DFT results

crystal & symmetry & system & experimental value & functional & remark & result \\
\hline
InAuSc2 & P4/mmm, #123 & under 1 GPa pressure & - & BLYP & - & volume 21.8 Å³ per atom \\
AgLi3Ba4As4 & Imm2, #44 & - & - & r2SCAN & - & lowest optical phonon at the zone centre (negative if imaginary) 64.31 cm⁻¹ \\
In3AuBa2 & Cm, #8 & - & - & PBEsol & - & lowest optical phonon at the zone centre (negative if imaginary) 42.99 cm⁻¹ \\
TaIn3S4 & I-43m, #217 & - & - & PBEsol & doubtful & mean electron mass 0.57 electron masses \\
Sc2ZrGaN & P4/mmm & - & - & WC & - & volume 16.5 Å³ per atom \\
L12 Rh3Ti & - & under uniaxial strain of +1.5% in the [001] direction & unstrained Rh3Ti (Pm-3m): volume = 13.96 Å³/atom (diffraction) & rMS-RPBEl & - & volume 14.1 Å³ per atom \\
In2Cu2Ag2TiZr & P-4m2, #115 & same cell size and shape as ZrTiPd2Cu2In2 & - & r2SCAN+SOC & - & density of states within about 0.2 eV of the Fermi level 0.420 states/eV per atom \\
Lu2La4O9 & P-3m1, #164 & - & - & PBEsol & - & elastic Debye temperature 281.4 K \\
AlZnAsSe & R3m, #160 & biaxially strained by -1% in the (0001) plane & - & BEEF-vdW & - & energy relative to the unstrained cell 2.089 meV/atom; mean in-plane stress, positive in tension -1.357 GPa \\
Pt2YCa & P4/mmm, #123 & under uniaxial strain of +1.5% in the [001] direction & - & rSCAN & - & density of states within about 0.2 eV of the Fermi level 0.431 states/eV per atom \\
Ge3Sn2SeTe4 & I4mm, #107 & - & - & r2SCAN & - & lowest optical phonon at the zone centre (negative if imaginary) -121.4 cm⁻¹ \\
CdCuHf & P4/nmm, #129 & - & - & AM05 & - & energy of formation 0.15 eV per atom \\
IrTaSi & F-43m, #216 & - & - & mTASK & - & hole mass (harmonic mean over directions) 0.645 m_e \\
S & Cmcm & - & S (Fddd): band gap = 2.6 eV (300 K) & HSE06+D3 & - & calculated band gap 2.05 eV \\
GaAl4NPAs3 & Cm, #8 & - & - & GFN1-xTB (tight binding) & - & lowest optical phonon at the zone centre (negative if imaginary) 53.72 cm⁻¹ \\
Cd2AsCl & I-42d & - & - & PBEsol+D3 & - & elastic constant C44 10.96 GPa \\
GaAlMg3Se6 & R3m, #160 & - & - & r2SCAN & - & energy of formation -1.07 eV per atom \\
ScAuS2 & R-3m, #166 & - & - & PBEsol & - & hole mass (harmonic mean over directions) 0.385 m_e; shear modulus (Hill average) 17.65 GPa; Young's modulus (Hill average) 48.86 GPa; elastic constant C11 78.65 GPa; elastic constant C12 34.97 GPa \\
Zn5Se3STe & Cm, #8 & - & - & r2SCAN0 & - & calculated band gap 2.95 eV \\
zinc blende ZnSe & - & - & volume = 22.76 Å³/atom (diffraction) & Stillinger-Weber (force field) & - & volume 22.8 Å³ per atom \\
MgCd3SeTe3 & R3m & +2.4% shear strain between [11-20] and [0001] & - & PBEsol & - & calculated smallest direct gap 0.762 eV \\
Ag2ZnGeTe4 & I-4 & - & - & PBEsol & - & energy of formation -0.12 eV per atom \\
vanadium monophosphide & P-6m2, #187 & - & - & PBEsol & - & density of states within about 0.2 eV of the Fermi level 0.309 states/eV per atom; mean Fermi velocity 2.918 10⁵ m/s; Drude plasma energy (mean over directions) 2.432 eV; Drude plasma energy (in the basal plane) 1.929 eV; Drude plasma energy (along c) 3.210 eV; resistivity times mean free path, ρλ (mean over directions) 28.76 10⁻¹⁶ Ω m² \\
Pt8Zr & I4/mmm, #139 & - & - & HSE06 & - & energy of formation -0.61 eV per atom \\
ZnAgPd2 & Fm-3m, #225 & under 16 GPa pressure & - & WC & without LO-TO splitting & top optical phonon 243 cm⁻¹ \\
LuSc2InN & P4/mmm & - & - & PET-MAD-S 1.6 (machine-learned potential) & without LO-TO splitting & top optical phonon 432 cm⁻¹ \\
SrTiPd2Al & I-4m2 & on the lattice of SrScPd2Al & - & r2SCAN & - & resistivity from phonons at 300 K (in the basal plane) 86.73 μΩ cm; resistivity from phonons at 300 K (along c) 277.3 μΩ cm; electron-phonon coupling constant λ 0.698; electrons' mean free path at 300 K 1.642 nm \\
AsPO4 & Cmcm, #63 & - & - & SevenNet-l3i5 (machine-learned potential) & - & lowest optical phonon at the zone centre (negative if imaginary) 22.29 cm⁻¹ \\
stannite AZTS & - & biaxially strained by +1% in the (110) plane & - & HSE06 & - & calculated smallest direct gap 1.367 eV; energy relative to the unstrained cell 1.482 meV/atom; mean in-plane stress, positive in tension 1.023 GPa \\
GaMg2NaO4 & I-42m, #121 & - & - & HSE06+BSE & - & binding energy of the lowest direct exciton 0.687 eV; energy of the lowest bright exciton 4.190 eV; refractive index at 589 nm with excitons 1.796 \\
Cu8Ni2IrCo & I4/mmm, #139 & - & - & PBEsol+SOC & - & density of states within about 0.4 eV of the Fermi level 0.829 states/eV per atom; largest spin moment on one atom 1.591 μB; largest orbital moment on one atom, in size 0.125 μB \\
L12 Au3Pt & Pm-3m, #221 & - & - & PET-OMAD-S (machine-learned potential) & - & volume 16.4 Å³ per atom \\